First-principles data

## K2NiF4-type Cs2AgF4 [I4/mmm]
r2SCAN results
average volume per atom: 20.9 Å^3/atom
expt.: volume 21.27 Å³/atom (diffraction)

## Sc6MgNi5 [Cmmm]
r2SCAN results
average volume per atom: 16.5 Å^3/atom

## Cr3Co3B4 [Amm2]
r2SCAN results
average volume per atom: 8.7 Å^3/atom

## Ni3Ge [P63/mmc]
r2SCAN results
average volume per atom: 11.0 Å^3/atom

## Mg2InAl [Pmmm]
r2SCAN results
average volume per atom: 20.7 Å^3/atom

## PtRhS4 [C2/m]
r²SCAN+rVV10 results
average volume per atom: 17.2 Å^3/atom

## LaPdSn3 [Pmn21]
r2SCAN results
average volume per atom: 25.9 Å^3/atom

## NaNbO3 [Pm-3m]
r2SCAN results
average volume per atom: 12.3 Å^3/atom
expt.: volume 12.24 Å³/atom (diffraction)